At the RPBE+D3 level, ordered Mg0.5Zn0.5Se in P3m1 (+2.25% uniaxial strain along [11-20]) shows a theoretical Eg (direct) of 1.632 eV. At the r²SCAN level, ordered Mg0.5Zn0.5Cl2 in P2/m (remark: doubtful: it includes the strain energy of another functional's geometry) shows a ΔEf of -1.75 eV/atom. At the MACE-MPA-0 (machine-learned potential) level, InGaNAs in Pm shows a volume per atom of 19.5 A^3/atom. According to GGA-PBEsol, MnFeAuAl in F-43m has a ΔEf of -0.10 eV/atom. At the optB88-vdW level, GaBP2 in P-4m2 shows an average electron effective mass of 0.26 mₑ. According to SCAN, a nanosheet of W2MoTe2SSe3 (+1.5% biaxial strain in its plane) (remark: doubtful) has an ionization potential of 5.19 eV. Experiment gives AlN (P63mc) a Debye temperature of 950 K. Experiment gives AlN (wurtzite, P63mc) a transverse speed of sound of 6.333 km/s. According to PW91, layered hexagonal AlN (started as P63/mmc) has a transverse sound velocity vt of the polycrystalline aggregate of 5.993 km s⁻¹ and a Debye temperature from elastic constants of 921.4 K. According to MACE-MPA-0 (machine-learned potential), NaW2S4 in P2/m has a volume per atom of 19.1 A^3/atom. According to SevenNet-0 (machine-learned potential), SnSrRu2O6 in Imm2 has a volume per atom of 12.6 A^3/atom. According to GGA-PBEsol, TiSiC2 in P6_3mc (+1.5% biaxial strain in the (0001) plane) has an εzz (z normal to the (0001) plane) of -0.849 %. Measurements on Si3N4 (P63/m) find a highest zone-centre phonon of 1047 cm⁻¹ (Raman). According to GGA-PBE, willemite-II Si3N4 (remark: without LO-TO splitting) has an ω_max(Γ) of 907 cm⁻¹. According to DFT-LDA, MnFePt6 in P4/mmm (remark: doubtful: it includes the strain energy of another functional's geometry) has a ΔEf of -0.20 eV/atom. At the GGA-PBE level, KBeSb in P6_3/mmc shows an average electron effective mass of 0.47 mₑ. According to MACE-MPA-0+D3(BJ) (machine-learned potential), ordered Cd0.5Hg0.5Te in Cm has an incompressibility of 39 GPa. At the PBE+D3(BJ) level, Sn3Sb4 in P6_3/m shows a ΔEf of 0.11 eV/atom. At the PET-OMat-S (machine-learned potential) level, CdZnSSe in P3m1 (+2% biaxial strain in the (0001) plane) shows a lowest optical phonon frequency at Γ (imaginary shown as negative) of 48.47 cm⁻¹. At the PBE+D3 level, ZnGeN2 in R-3m shows a Debye temperature from elastic constants of 561.5 K. According to PET-OMat-S (machine-learned potential), SnGe3Te4 in R-3m (+2.4% biaxial strain in the (10-10) plane, other dimensions held) has an energy relative to the unstrained structure of 10.21 meV/atom and an average in-plane normal stress (+ tensile, − compressive) of 2.290 GPa. Experiment gives unstrained CuBr (F-43m) a highest zone-centre phonon of 135 cm⁻¹ (77 K, inelastic neutron scattering). According to DFT-LDA, CuBr in P4/nmm (on the lattice of CuI) (remark: without LO-TO splitting) has an ω_max(Γ) of 156 cm⁻¹. According to AM05, Zn2TiMnO6 in P4/mmm (remark: not the ground state) has a largest on-site spin moment of 2.419 μB. At the WC level, KCaCO3F in P-6m2 (-2.4% biaxial strain in the (0001) plane) shows an energy relative to the unstrained structure of 7.358 meV/atom and an average in-plane normal stress (+ tensile, − compressive) of -3.629 GPa. According to DFT-LDA, a sheet of PbSnO2 (+0.8% biaxial strain in its plane) has an ionization potential of 4.82 eV. At the GGA-PBE level, Zn2SnGeN4 in Pc (-0.5% biaxial strain in the (010) plane) shows a theoretical Eg of 0.70 eV. According to GGA-PBEsol, NaZnHCl2 in Pmmm (at 20 GPa) has a volume per atom of 13.0 A^3/atom. At the GGA-PBE level, Sr2SnPbO6 in Fm-3m shows a ΔEf of -1.83 eV/atom. At the GFN1-xTB (tight binding) level, NaAg3Cl4 in P-43m shows a lowest optical phonon frequency at Γ (imaginary shown as negative) of 36.12 cm⁻¹. According to GGA-PBEsol, Sr2Cd4TlIn in R-3m has a ΔEf of -0.25 eV/atom. According to CHGNet 0.3.0 (machine-learned potential), CuAu-ordered In0.5Ga0.5Sb in P-4m2 (+3.6% shear strain between [110] and [001]) has a lowest optical phonon frequency at Γ (imaginary shown as negative) of 35.03 cm⁻¹. At the DFT-LDA level, a nanosheet of NbMoS3Se shows a DOS within ~0.2 eV of EF of 0.474 states/eV per atom. According to WC, ordered Hf0.75Zr0.25O2 in P-4m2 has an average electron effective mass of 0.87 mₑ. At the DFT-LDA level, TiIn3O6 in R3 shows a net spin moment of 0.05 Bohr magnetons per atom. According to GGA-PBEsol, InGaAlP3 in P3m1 has an average electron effective mass of 0.13 mₑ.